Mo3Cr2 in P4/mmm, +1.2% uniaxial strain along [001] by OFR2 => volume 13.8 Å³ per atom
2H beta-gallium selenide by rev-vdW-DF2 => onset of strong absorption (10 per μm) 2.641 eV, reflectance at 589 nm 30.43 %, refractive index at 589 nm 3.452, extinction coefficient at 589 nm 0.169, refractive index at 193 nm 2.103, extinction coefficient at 193 nm 2.533 [lab value: GaSe (phase not stated): refractive index 2.6 (mid-infrared)]
InPt$_2$ in P6$_3$/mmc, -2% biaxial strain in the (0001) plane by HSE06 => computed band gap 0.00 eV
CuZnGaSe3 in Cm by MS-PBEl (remark: doubtful: it includes the strain energy of another functional's geometry) => energy of formation -0.45 eV per atom
VCr2CoRh4 in I4/mmm by r²SCAN (remark: doubtful) => net moment 0.17 μB per atom
Pd$_2$Si$_3$ in P6$_3$/mmc by PET-OMAD-S (machine-learned potential) => volume 15.6 Å³ per atom
lead tetrafluoride in C2/c by r2SCAN+D3(BJ) (remark: doubtful: two programs disagree under rVV10) => volume 12.1 Å³ per atom [lab value: PbF4 (I4/mmm): volume 14.48 Å³/atom (diffraction)]
tetraindium tritelluride in Pnnm, -4.5% biaxial strain in the (100) plane by GGA-PBEsol => volume 29.5 Å³ per atom [lab value: unstrained In4Te3 (Pnnm): volume 31.62 Å³/atom (diffraction)]
BaCoRhSn$_2$ in P4/nmm, on the lattice of BaRhIrSn2 by HSE06 => computed band gap 0.00 eV
C4H10N2S4 in P21/c, at 2 GPa by rVV10 => volume 11.1 Å³ per atom
BIr$_3$La in Pm-3m by GGA-PBEsol => volume 15.5 Å³ per atom
Mo2Se3Te in P-1, P-1 order with 41% unlike pairs by HSE06+D3(BJ) (remark: doubtful: it includes the strain energy of another functional's geometry) => energy relative to the Pm order 9.285 meV/atom
Co$_4$SSe$_3$ in Pmn2$_1$ by r²SCAN => density of states within about 0.4 eV of the Fermi level 0.587 states/eV per atom
cesium hydrosulfide in P2$_1$/m, on the lattice of CsHSe by SCAN => hole mass (harmonic mean over directions) 1.449 m_e
AuCs$_4$O$_2$RbSe in P4/mmm by SevenNet-0 (machine-learned potential) => shear modulus (Hill average) 7.78 GPa, Young's modulus (Hill average) 20.28 GPa, elastic constant C11 31.47 GPa, elastic constant C12 7.18 GPa, elastic constant C13 9.23 GPa, elastic constant C33 42.32 GPa
CaNiSb$_2$ in P4/nmm by GGA-PBEsol => energy of formation -0.58 eV per atom
SSeW in P-6m2, +0.5% biaxial strain in the (0001) plane by optB88-vdW => computed band gap 0.60 eV [lab value: SSeW (P3m1): optical gap 1.89 eV (film, 1 layer, 4 K, reflectance contrast and photoluminescence)]
Ga$_2$N$_5$Sc$_3$ in I-4m2, -3.6% biaxial strain in the (001) plane, other dimensions held by LDA => computed band gap 1.80 eV
sulfuryl chloride in Fdd2, at 4 GPa by r2SCAN+D3(BJ) (remark: doubtful: it relaxed to a cell whose proportions differ from the given one's by over 8%) => computed band gap 4.44 eV
Ca2LaNaSe4 in Cmmm by PBEsol+D3 => computed smallest direct gap 2.064 eV
AlBiGa$_2$N$_4$ in Aem2 by r2SCAN-L => hole mass (harmonic mean over directions) 1.407 m_e
Cr$_3$GeP in Cmcm by SevenNet-0 (machine-learned potential) (remark: without LO-TO splitting) => top optical phonon 415 cm⁻¹
C$_2$H$_2$BClF$_3$N in P-1 by r2SCAN+D3(BJ) (remark: without LO-TO splitting) => top optical phonon 3153 cm⁻¹
Bi$_5$O$_{12}$V$_2$ in C2/m, spins ferromagnetic by HSE12s => largest spin moment on one atom 0.618 μB
Au$_3$BaNi$_2$ in P6/mmm by r²SCAN (remark: without LO-TO splitting) => top optical phonon 227 cm⁻¹
cobalt in Fm-3m, -3% uniaxial strain along [001] by MGGAC => density of states within about 0.2 eV of the Fermi level 0.595 states/eV per atom, mean Fermi velocity 5.411 10⁵ m/s, spin polarisation near the Fermi level -58.24 %, largest spin moment on one atom 1.876 μB [lab value: Co (cubic close-packed (fcc), nanocrystalline, Fm-3m): ordered moment 1.8 μB (film, 21.6 nm, for Co, 300 K, SQUID magnetometry)]
La$_3$NbO$_7$ in Pnma, +1.2% biaxial strain in the (100) plane by GW (G₀W₀@r2SCAN) => computed smallest direct gap 4.809 eV
hexagonal close-packed nickel, -1.5% uniaxial strain along [0001] by PBEsol+DMFT => largest lasting moment of a d shell in the paramagnet 0.324 μB, largest instantaneous moment of a d shell 1.040 μB, mass enhancement of the quasiparticles 2.242
PdPt4 in C2/m, +0.5% uniaxial strain along [010] by GGA-PBEsol => computed band gap 0.00 eV
AgLa$_2$Pb in Fm-3m by optB86b-vdW => lowest optical phonon at the zone centre (negative if imaginary) 57.79 cm⁻¹
AlInTe$_2$ in Pnma by GGA-PBEsol => volume 30.4 Å³ per atom
2H delafossite CuO$_2$Y, -1.5% biaxial strain in the (0001) plane by HSE06 => onset of strong absorption (10 per μm) 4.204 eV, reflectance at 589 nm 11.29 %, refractive index at 589 nm 2.012, extinction coefficient at 589 nm 0.000, refractive index at 193 nm 1.647, extinction coefficient at 193 nm 0.670